Formula  Symmetry  System  experiment  Theory  Remark  Result
MgZnSSe  P3m1, no. 156  +3% biaxial strain in the (0001) plane, other dimensions held  -  TASK  -  theoretical smallest direct gap 3.135 eV
Li5TaO5  C2/m, no. 12  -  -  LDA  without LO-TO splitting  highest zone-center phonon 761 cm⁻¹
K3TaNb2O9  Amm2  +3% biaxial strain in the (100) plane  -  PBEsol  doubtful  hole mass (harmonic mean over directions) 1.652 m_e
10H-silicon carbide  P3m1, no. 156  -  SiC (8-layer polytype, P63mc): band gap 2.8 eV (optical)  HSE06  -  theoretical band gap 2.99 eV
MgMnS2  R3m, no. 160  -  -  PBEsol  not the ground state  density 2.728 g/cm³; mean distance to the nearest neighbour 2.397 Å; lattice constant a 3.968 Å; lattice constant c 19.19 Å; mean distance from the Mg site to its 4 nearest neighbours 2.438 Å
MgCdSe2  R3m, no. 160  on the lattice of MgZnSe2  -  PBE  -  theoretical smallest direct gap 1.553 eV
Al4Sb3Bi  Cm, no. 8  -  -  PBEsol  -  electron effective mass 0.15 electron masses
silica  I4_1/amd, no. 141  -  SiO2 (phase not stated): band gap 9.0 eV (300 K)  GW (G₀W₀@PBE)  -  theoretical band gap 8.97 eV
niobium phosphide  I4_1md, no. 109  +1.6% biaxial strain in the (001) plane, other dimensions held  -  PBEsol  -  mean distance to the nearest neighbour 2.541 Å; shortest distance from P to its first shell of neighbours 2.541 Å; longest distance from P to its first shell of neighbours 2.556 Å
Nb7Co6  R-3m, no. 166  +3% biaxial strain in the (0001) plane  -  PBE  -  lattice constant a 5.120 Å; lattice constant c 25.46 Å; density 8.652 g/cm³; mean distance to the nearest neighbour 2.555 Å; shortest distance from Co to its first shell of neighbours 2.489 Å; longest distance from Co to its first shell of neighbours 3.069 Å
Ag4AuNiSn2  P-4m2, no. 115  -  -  PBE  doubtful  density of states at the Fermi level 0.359 states/eV per atom
manganese telluride  P6_3/mmc, no. 194  +2.4% biaxial strain in the (0001) plane  unstrained MnTe (Fm-3m): volume 26.73 Å³/atom (diffraction)  LDA  -  volume 22.0 Å³ per atom
TiAlO3  R3c, no. 161  +3% uniaxial strain along [1-100]  -  PBEsol  -  volume 9.6 Å³ per atom
germanium selenide  -  ultrathin sheet, -1% biaxial strain in its plane  -  r²SCAN  -  energy relative to the unstrained cell 2.275 meV/atom; mean in-plane stress, positive in tension -0.527 N/m
TiNbSi4  F222, no. 22  +1.5% uniaxial strain along [001], other dimensions held  -  PBEsol  -  density of states within about 0.2 eV of the Fermi level 0.269 states/eV per atom; uniaxial stress, positive in tension 6.282 GPa
HfSnS2Se2  P3m1, no. 156  -1.5% biaxial strain in the (0001) plane  -  PET-MAD-S 1.6+D3(BJ) (machine-learned potential)  -  energy relative to the unstrained cell 5.523 meV/atom; mean in-plane stress, positive in tension -2.416 GPa
RuCoAl2  I4/mmm, no. 139  +2% uniaxial strain along [100]  -  SCAN  -  volume 12.4 Å³ per atom
IrCo  R-3m, no. 166  -2.4% biaxial strain in the (0001) plane, other dimensions held  -  WC  -  density of states within about 0.4 eV of the Fermi level 1.243 states/eV per atom; largest spin moment on one atom 1.292 μB
Sr3Rh2O7  I4/mmm  -  -  PBEsol  -  density of states within about 0.4 eV of the Fermi level 0.605 states/eV per atom; spin polarisation near the Fermi level -28.91 %; largest spin moment on one atom 0.599 μB
Au2CuSn  P21/m  -  -  PBE  -  volume 18.5 Å³ per atom
Ca3HgO4  P4/mmm, no. 123  -  -  PBEsol  -  shear modulus (Hill average) 60.99 GPa; Young's modulus (Hill average) 156.1 GPa; elastic constant C11 201.5 GPa; elastic constant C12 75.01 GPa; elastic constant C13 76.23 GPa
antifluorite potassium hexabromorhenate  Fm-3m, no. 225  -1.2% biaxial strain in the (001) plane  -  r²SCAN  not the ground state  largest spin moment on one atom 2.514 μB; energy relative to the unstrained cell 0.786 meV/atom; mean in-plane stress, positive in tension -0.302 GPa
SiIrGe  P6_3/mmc, no. 194  -  -  PBEsol  -  density of states within about 0.2 eV of the Fermi level 0.756 states/eV per atom
KScNb2O6  Amm2, no. 38  -  -  r²SCAN  -  formation energy -2.82 eV per atom
MgZnO2  P-4m2, no. 115  at 10 GPa  MgZnO2 (alloy, P63mc): band gap 4.5 eV (film)  GW (G₀W₀@PBEsol)  -  theoretical smallest direct gap 4.044 eV
BaTiO2S  P4/mmm, no. 123  on the lattice of PbTiO2S  -  PBE  -  electron effective mass 0.43 electron masses
ScAlN2  R-3m, no. 166  -  -  LDA  -  static dielectric constant 30.7
WMoS4  P-6m2, no. 187  -  -  PBE+D3(BJ)  -  lowest optical phonon at the zone centre (negative if imaginary) 33.85 cm⁻¹; mean electronic relative permittivity 12.18
AlBiFe2O6  R3, no. 146  -  -  r²SCAN  -  electron effective mass 1.78 electron masses
Pb2HfTiO6  Pmm2, no. 25  +1.6% biaxial strain in the (001) plane  -  PBEsol  -  theoretical band gap 2.34 eV
In2GaAlN4  P3m1, no. 156  +1% biaxial strain in the (0001) plane  -  PBEsol  -  theoretical smallest direct gap 0.488 eV
BTaC2  P6_3mc, no. 186  -  -  PET-OMat-S (machine-learned potential)  without LO-TO splitting  highest zone-center phonon 837 cm⁻¹